PBEsol+U+SOC predicts that RbMgCrI6 (P312) has a net magnetic moment μ of 0.3 μ_B/atom.

MS2 predicts that Na2ZnSnTe4 (I-4) (remark: doubtful: it includes the strain energy of another functional's geometry) has an E_form of -0.5 eV/atom.

HSE06+D3(BJ) gives Hf2Sn3Se10 (C2/m) (+1.5% biaxial strain in the (001) plane, other dimensions held) a theoretical lowest direct bandgap of 0.817 eV.

DFT (PBEsol) predicts that RbFeGaF6 (P312) (remark: without LO-TO splitting) has a highest phonon wavenumber at q = 0 (without LO–TO splitting) of 494 cm⁻¹.

In experiments on Zr3GeO8 (I-42m), the volume is 10.91 Å³/atom (diffraction). r2SCAN meta-GGA predicts that Zr3GeO8 (I-42m) has a volume of 11 Å^3/atom.

DFT-LDA gives Hg5ZnS2Te4 (P3m1) (+2% uniaxial strain along [1-100]) a theoretical E_g of 0.0 eV.

HSE06+D3 predicts that CF5NS2 (P-1) (+2% biaxial strain in the (100) plane, other dimensions held) (remark: doubtful: two programs disagree under rev-vdW-DF2) has a m_e* of 4.31 m₀.

HSE06 hybrid DFT gives Pt5Pd2Zn (I4/mmm) (+2.4% biaxial strain in the (100) plane) a DOS within ~0.2 eV of E_F of 0.621 states/eV per atom.

When ScCu (Pm-3m) is measured, the volume is 17.26 Å³/atom (diffraction). PET-OMAD-S (machine-learned potential) predicts that CsCl-type ScCu has a volume of 17 Å^3/atom.

vdW-DF-cx predicts that CrCo2Sn (Fm-3m) (on the lattice of CrRh2Sn) has a theoretical E_g of 0.0 eV.

WC gives MgSc2Co (P4/mmm) a net magnetic moment μ of 0.1 μ_B/atom.

r2SCAN+SOC predicts that Co3RuNi4Si4 (P-1) (+1% biaxial strain in the (100) plane) has a theoretical E_g of 0.0 eV.

HSE06+D3(BJ) predicts that GaSeBr7 (Pc) has a theoretical E_g of 3.1 eV.

PET-OMat-S (machine-learned potential) predicts that LiLuNiSi (F-43m) has an E_form of -0.6 eV/atom.

r2SCAN+D3(BJ) gives C8H2Cl4O4 (C2/m) (at 4.5 GPa) a reciprocal of the direction-averaged inverse hole effective mass of 2.381 m₀.

r2SCAN+D3(BJ) predicts that CaAsO3 (R-3) has a volume of 11 Å^3/atom.